DFT results

Formula	Symmetry	System	Functional	Remark	Result	experiment
ordered W0.5Mo0.5O3	Pmn21	(010)-plane biaxial strain: -1%	DFT-LDA	-	calculated smallest direct gap 2.064 eV	-
SrInVO4	I4mm	-	r²SCAN	-	energy of formation -2.34 eV per atom	-
PdNiAuAg	Cm	-	SevenNet-l3i5 (machine-learned potential)	-	energy of formation 0.04 eV per atom	-
Al2MgS2Se2	R-3m	-	DFT-LDA	-	volume 21.8 Å³ per atom	-
AgTiAl2	P-6m2	-	EAM (force field)	doubtful: it relaxed to a cell whose proportions differ from the given one's by over 8%	lowest optical phonon at the zone centre (negative if imaginary) 45.52 cm⁻¹	-
HfSnO4	Cmmm	-	GGA-PBEsol	-	volume 12.3 Å³ per atom	-
Ni2AuSbO4	P2/m	-	GGA-PBEsol	-	density 8.296 g/cm³; mean distance to the nearest neighbour 1.955 Å; lattice constant a 4.277 Å; lattice constant b 5.269 Å; lattice constant c 4.448 Å; β of the conventional cell 93.11 °	-
ordered In0.5Ga1.5O3	R3	-	GGA-PBE	-	calculated smallest direct gap 2.590 eV	In0.5Ga1.5O3 (alloy, monoclinic beta-Ga2O3 type (dominant), C2/m): band gap 4.55 eV (film)
WVN	P4/nmm	-	WC	-	density of states within about 0.2 eV of the Fermi level 0.442 states/eV per atom	-
Pt3Pd3CoMn	P-4m2	-	r²SCAN	-	density of states within about 0.2 eV of the Fermi level 0.715 states/eV per atom; spin polarisation near the Fermi level -7.45 %; largest spin moment on one atom 4.068 μB	-
Sn2SiGeO8	Immm	(001)-plane biaxial strain: +1%	r²SCAN	-	calculated band gap 1.54 eV	-
SiO2	I41/amd	-	GGA-PBE	-	volume 8.9 Å³ per atom	SiO2 (P3121): volume 12.56 Å³/atom (diffraction)